How well do first-principles methods describe NdSBr (P21/c)?

Density: calculated: r²SCAN 4.96 g/cm³; r²SCAN+D4 5.01 g/cm³; GGA-PBEsol 5.273 g/cm³; r²SCAN+rVV10 5.06 g/cm³; GGA-PBE 4.86 g/cm³ | expt.: 5.1 g/cm³ (monoclinic, X-ray density)
Volume: calculated: GGA-PBEsol 26.9 Å³/atom; GGA-PBE 29.16 Å³/atom; r²SCAN+D4 28.33 Å³/atom; MACE-MPA-0 (machine-learned potential) 28.89 Å³/atom; r²SCAN 28.61 Å³/atom; r²SCAN+rVV10 28.03 Å³/atom | expt.: 27.81 Å³/atom (diffraction)